Computed values

PET-OMat-S (machine-learned potential) run on niobium germanium carbide MAX phase finished: min. optical phonon freq. at Γ (imag. as negative) = 91.14 1/cm
GGA-PBEsol run on Hf4RhAg [P4/mmm] (remark: without LO-TO splitting) finished: highest phonon wavenumber at q = 0 (without LO–TO splitting) = 172 1/cm
GGA-PBEsol run on MgMnNi4Au2N2 [I4/mmm], biaxial ε∥ = -3%, (100) plane (remark: not the ground state) finished: net magnetic moment μ = 0.3 μB/atom
r²SCAN+rVV10 run on Ta3NbW2 [P4/mmm] finished: D(E) averaged from about 0.2 eV below to about 0.2 eV above EF = 0.922 states/eV per atom
TPSS run on YScAuAg [P4mm] (remark: doubtful: it includes the strain energy of another functional's geometry) finished: formation energy from the elements = -0.6 eV/atom
r²SCAN+SOC run on Mg3PCl3 [Pm] finished: cell volume per atom = 27 Å³ per atom
GGA-PBEsol run on VPd2Zn [P4/mmm] finished: D(E) averaged from about 0.2 eV below to about 0.2 eV above EF = 0.617 states/eV per atom, average vF = 4.159 10⁵ m/s, G_VRH = 86.56 GPa, VRH-averaged elastic modulus E = 225.7 GPa, elastic stiffness c11 = 347.6 GPa, elastic stiffness c12 = 81.41 GPa
WC run on Sr3P2 [P-3m1] (remark: doubtful: it includes the strain energy of another functional's geometry) finished: formation energy from the elements = -1.1 eV/atom; vs experiment: Sr3P2 (phase not stated): formation enthalpy = -152 kcal/mol (298 K)
MS1 run on Mg2YSi2 [I4/mmm] finished: cell volume per atom = 20 Å³ per atom
HSE06 hybrid DFT run on Ti3Cu2Zn [P4/mmm] finished: D(E) averaged from about 0.2 eV below to about 0.2 eV above EF = 0.471 states/eV per atom, spin polarisation of the electronic states near the Fermi level = 9.16 %, maximum atom-resolved spin moment = 0.898 μB
HSE06 hybrid DFT run on CuCdAlTe3 [Cm] finished: calculated band-gap energy = 1.5 eV
r2SCAN meta-GGA run on B7P2Bi3Sb2 [R3m] finished: mass per unit volume = 6.929 g/cc, avg. NN distance rNN = 2.159 angstrom, unit-cell edge length a = 3.652 angstrom, length of lattice vector c = 62.76 angstrom, average Bi-site bond length (4 nearest neighbors) = 2.308 angstrom
rVV10 run on ZrSn2S3Se3 [P3m1], biaxial ε∥ = +0.5%, (0001) plane finished: elastic strain energy = 0.487 meV per atom, mean in-plane stress σ∥ (positive = tensile) = 0.614 GPa
rSCAN run on BaPdAs [P-6m2] finished: cell volume per atom = 26 Å³ per atom
HSE06 hybrid DFT run on In5PAs2Sb2 [Imm2], under +1.2% shear between [100] and [001] finished: calculated direct band gap = 0.301 eV
AM05 run on BeCd5Se2Te4 [P3m1] (remark: doubtful: the gap is so narrow that the bands may be inverted) finished: me* = 0.07 m0
r2SCAN meta-GGA run on VAu4 [I4/mmm], +1.5% biaxial strain in the (001) plane finished: cell volume per atom = 17 Å³ per atom
GGA-PBEsol run on MoP [P-6m2], +2.25% shear strain between [11-20] and [1-100] (remark: without LO-TO splitting) finished: highest phonon wavenumber at q = 0 (without LO–TO splitting) = 412 1/cm; vs experiment: unstrained MoP (P-6m2): highest zone-centre phonon = 409 cm⁻¹ (single crystal, Raman at room temperature)
GGA-PBEsol run on BeZn3S2Se2 [Pm] finished: min. optical phonon freq. at Γ (imag. as negative) = 53.15 1/cm, mean clamped-ion dielectric constant = 6.439, mean long-wavelength refractive index = 2.538
DFT-LDA run on PbSb2S4 [R-3m] finished: cell volume per atom = 23 Å³ per atom
BEEF-vdW run on TiNb2 [Cmmm] finished: cell volume per atom = 18 Å³ per atom
LC-ωPBE run on YTlSSe [P-6m2] (remark: without LO-TO splitting) finished: highest phonon wavenumber at q = 0 (without LO–TO splitting) = 309 1/cm
HSE06 hybrid DFT run on ZnHg3Se4 [Amm2] finished: calculated band-gap energy = 0.4 eV
r²SCAN+rVV10 run on TlTeH [P-1], biaxially strained by +1.6% in the (100) plane, cell otherwise fixed finished: calculated band-gap energy = 0.5 eV